DFT results

* ScNbN2Br2, sheet: PBEsol (remark: doubtful) ionisation energy 6.89 eV
* TiO2 [P3221]: MACE-MPA-0+D3(BJ) (machine-learned potential) V/N 18.7 A^3/atom [experiment: TiO2 (P42/mnm): volume = 10.38 Å³/atom (diffraction)]
* cubic perovskite SnPbO3: r2SCAN0 calculated bandgap energy 4.42 eV [experiment: SnPbO3 (Fd-3m): band gap = 2.8 eV (powder, UV-vis diffuse reflectance)]
* SnCdSeTe [Pm]: LDA V/N 26.3 A^3/atom
* ZnHgSeTe [R3m], -2% uniaxial deformation along [0001]: MACE-MPA-0 (machine-learned potential) (remark: without LO-TO splitting) highest-frequency Γ mode without LO–TO splitting 190 1/cm
* Zn2CdTe3 [P3m1]: PET-OMat-S+D3(BJ) (machine-learned potential) V/N 30.3 A^3/atom
* MgSe [P63mc], under +1.2% shear between [11-20] and [1-100]: PET-OMat-S (machine-learned potential) strain energy per atom 0.198 meV atom⁻¹, tangential stress 0.193 GPa
* VSi [F-43m]: MACE-MPA-0 (machine-learned potential) V/N 22.4 A^3/atom
* Sn4S7Se [P3m1]: PET-OMat-S+D3(BJ) (machine-learned potential) V/N 23.1 A^3/atom
* In4LiF5 [R-3m]: SevenNet-0 (machine-learned potential) (remark: without LO-TO splitting) highest-frequency Γ mode without LO–TO splitting 310 1/cm
* In2SbBi [P4mm], (001) plane strained biaxially by +2.25%: PBE+D3(BJ) ε_⊥ (normal to the (001) plane) -3.113 %
* AlInMgO4 [Imma]: r²SCAN calculated direct band gap 3.382 eV
* CuAu-ordered Ga2AsP [P-4m2]: PBE0 calculated bandgap energy 2.37 eV [experiment: Ga2AsP (alloy, F-43m): band gap = 2.0 eV (300 K)]
* Sn3TeSSe4 [Cm], in the unit cell of Pt3TeSSe4: PBEsol mean density of states in a window of roughly ±0.2 eV centred on E_F 0.293 states/eV per atom
* Ge2As2Te5 [P3m1], P3m1 atomic arrangement with 14% mixed pairs: LDA (remark: doubtful: it includes the strain energy of another functional's geometry) formation energy per atom -0.03 eV atom⁻¹
* AlGaSb2 [Cm]: PBE cell length a 6.288 Å, unit-cell edge length b 5.585 Å, cell parameter along the c axis 6.271 Å, density 5.908 g cm⁻³, avg. NN distance r_NN 2.835 Å, lattice angle β of the conventional cell 119.7 degrees
* delafossite InAgO2 [R-3m]: PBEsol elastic tensor component C33 316.5 GPa, elastic tensor component C44 11.54 GPa, VRH Poisson's ratio 0.382
* TiSnSrBaO6 [F-43m], 5 GPa: HSE06 calculated direct band gap 4.951 eV
* wurtzite AlSb [P63mc]: PBEsol formation energy per atom -0.11 eV atom⁻¹ [experiment: AlSb (zincblende, F-43m): formation enthalpy = -50.2 kJ/mol (300 K)]
* SbGa3Al2N6 [P3m1]: PET-OMAD-S (machine-learned potential) formation energy per atom -0.63 eV atom⁻¹
* MoWS4, atomically thin sheet: PBEsol mean 2D Young's modulus 140.4 N/m
* Sn2ZnMgO6 [R3]: PBE V/N 12.0 A^3/atom
* Al2Co6NbHfTa2 [P3m1]: MACE-MPA-0 (machine-learned potential) G_Hill 67.06 GPa, Hill Young's modulus E_H 179.3 GPa, elastic tensor component C11 319.8 GPa, elastic tensor component C12 121.6 GPa, elastic tensor component C13 125.7 GPa, elastic tensor component C33 269.3 GPa
* AlGa3O6 [Cm], -0.75% uniaxial deformation along [001]: PBEsol m_e* 0.25 m_e